First-principles data

DFT (PBEsol) predicts that Rh2CoPtAl4 [P4/mmm] has an average volume per atom of 13.0 A^3/atom.

PET-OMat-S (machine-learned potential) predicts that HfMn6Sn6 [P6/mmm] (+1.5% uniaxial strain parallel to [0001]) has an average volume per atom of 17.7 A^3/atom.

DFT (PBE) predicts that Ag3Cu3Ga2 [P-6m2] has an average volume per atom of 15.2 A^3/atom.

PET-OMat-S (machine-learned potential) predicts that Sn3Ge2Pb9 [R3m] has an average volume per atom of 39.1 A^3/atom.

DFT (PBE) gives Ba2TiSnO6 [P4/mmm] (-1% biaxial strain in the (110) plane) an average volume per atom of 13.7 A^3/atom.

DFT (PBE) gives Cu3Al5 [Pm] an average volume per atom of 14.5 A^3/atom.

DFT (PBEsol) predicts that CoNi4Cu5 [P-6m2] (biaxially strained by +1.5% in the (0001) plane) has an average volume per atom of 11.0 A^3/atom.

DFT (PBEsol) predicts that ordered ZnS0.75Se0.25 [Pm] (+1.5% uniaxial strain parallel to [001]) has an average volume per atom of 20.1 A^3/atom.

DFT (PBEsol) predicts that Pb2ZrTiO6 [P4/mmm] (under an applied pressure of 7.5 GPa) has an average volume per atom of 12.6 A^3/atom.

DFT (PBEsol) gives cotunnite (PbCl2) [Pnma] (+1.2% biaxial strain in the (010) plane) an average volume per atom of 25.9 A^3/atom. As measured, unstrained PbCl2 (Pnma) has a volume of 25.91 Å³/atom (diffraction).

SevenNet-l3i5 (machine-learned potential) gives Fe3Co2Pd5 [C2/m] an average volume per atom of 13.7 A^3/atom.

PBE+D3(BJ) predicts that ordered Hf0.75Zr0.25S2 [C2/m] has an average volume per atom of 21.6 A^3/atom.

PBE+D3(BJ) predicts that ZnSnO2 [P2_1/m] (under an applied pressure of 9 GPa) has an average volume per atom of 13.3 A^3/atom.

DFT (r2SCAN) predicts that Ag3Cu4Al3 [P3m1] (biaxially strained by +1.5% in the (0001) plane) has an average volume per atom of 14.7 A^3/atom.

rigid-ion Morse (force field) predicts that SnGeSi2O8 [Pm] (biaxially strained by -1.5% in the (100) plane) has an average volume per atom of 9.3 A^3/atom.

DFT (PBE) gives MgSnSSe [Pmm2] an average volume per atom of 24.5 A^3/atom.

DFT (PBEsol) predicts that Ti3TaSi4 [Pmmm] (-1.2% uniaxial strain parallel to [001]) has an average volume per atom of 14.5 A^3/atom.

r²SCAN+D3(BJ) gives CdSSe4 [Pmn2_1] (-0.8% uniaxial strain parallel to [100]) an average volume per atom of 31.7 A^3/atom.

PET-OMat-S (machine-learned potential) predicts that InGaAlSb3 [Imm2] (biaxially strained by +1% in the (100) plane) has an average volume per atom of 32.6 A^3/atom.

MACE-MPA-0 (machine-learned potential) gives MgFeO2 [P4/mmm] an average volume per atom of 11.2 A^3/atom.

DFT (r2SCAN) predicts that TiTaRuCu [P4mm] has an average volume per atom of 14.8 A^3/atom.

optB88-vdW gives Ga4PAsSb2 [Cm] an average volume per atom of 26.3 A^3/atom.

DFT (r2SCAN) gives B2NSb [P3m1] an average volume per atom of 12.1 A^3/atom.

PBE+D3(BJ) predicts that InVTe4 [P2/m] (biaxially strained by +2.25% in the (001) plane) has an average volume per atom of 27.9 A^3/atom.